Computed values

formula	space group	case	experimental value	functional	result
ThCr2Si2-type LaCo2P2	I4/mmm	spins ferromagnetic	LaCo2P2 (tetragonal, I4/mmm): ordered moment 0.4 μB (for Co)	PBE	N(E) within ~0.4 eV of E<sub>F</sub> 0.709 states/eV per atom; spin polarization around the Fermi energy 18.92 %; maximum site-projected spin moment 0.551 μ_B
CaCu5-type YCo<sub>5</sub>	-	-0.5% biaxial strain in the (0001) plane	unstrained YCo5 (P6/mmm): saturation moment per atom 1.38 μB	PBEsol	net spin moment 1.13 Bohr magnetons per atom